DFT results

Formula & Symmetry & System & Functional & Calculated min. direct gap [eV] & experiment \\
\hline
YAlO$_3$ & #167 & - & hybrid DFT (HSE06) & 6.800 & - \\
ZnO & - & (0001) biaxial strain, ε = +1.5% & GW (G0W0@PBE) & 2.043 & unstrained ZnO (P63mc): band gap 3.2 eV (300 K) \\
B1 NaH & - & - & HSE06@PBE & 5.810 & - \\
SiO$_2$ & #5 & (001) biaxial strain, ε = -1% & HSE06@PBE & 7.525 & unstrained SiO2 (P42/mnm): optical gap 8.75 eV (single crystal, 290 K, optical absorption threshold) \\